Calculated properties

According to PET-OMat-S (machine-learned potential), MoSn3S8 (R-3m) has a volume of 24.3 Å³/atom.

At the WC level, orthorhombic WFe (Cmmm) (-3.6% (001) biaxial strain) shows a calculated band gap of 0.00 eV.

According to GGA-PBEsol, orthorhombic CoNi₃Si₈ (Cmmm) (remark: doubtful: it includes the strain energy of another functional's geometry) has a formation energy of -0.50 eV/atom.

According to PET-MAD-S 1.6 (machine-learned potential), trigonal HfSiC₂ (P3m1) has a formation energy of -0.20 eV/atom.

According to GLLB-SC, trigonal WMoSe₂Te₂ (P3m1) (shear strain of +4.5% between the [112̄0] and [0001] directions) has a hole mass (harmonic mean over directions) of 1.059 m_e.

According to GGA-PBEsol, CuPt-ordered Ga₂AsSb (uniaxial [0001] strain of -1.5%) (remark: doubtful) has a density of states within about 0.2 eV of the Fermi level of 0.025 states/eV per atom.

At the rev-vdW-DF2 level, TaSi4C4Sn (R3m) shows a density of 5.973 g/cm³, a mean distance to the nearest neighbour of 1.997 Å, a lattice constant a of 3.089 Å, a lattice constant c of 46.45 Å and a mean distance from the Ta site to its first shell of neighbours of 2.673 Å.

At the GGA-PBE level, trigonal Nb₃Mn₈Al (P3m1) shows a volume of 12.9 Å³/atom.

As measured, BaTiO3 (Pm-3m) has a band gap of 3.41 eV (thermal gap from high-temperature equilibrium conductivity (above 600 C), conductivity minimum vs PO2). At the GGA-PBEsol level, cubic BaTiO₃ shows a calculated smallest direct gap of 1.871 eV.

In experiments on AuCu3 (Pm-3m), the bulk modulus is 152 GPa. At the r²SCAN level, L12 AuCu3 (Pm-3m) shows a bulk modulus of 161 GPa.

According to GGA-PBE, rhombohedral Na₂BiSbO₆ (R3) (-1% (0001) biaxial strain) has a volume of 14.2 Å³/atom.

According to PET-OMat-S (machine-learned potential), CsCuMoS4 (F-43m) has a lowest optical phonon at the zone centre (negative if imaginary) of -79.97 cm⁻¹.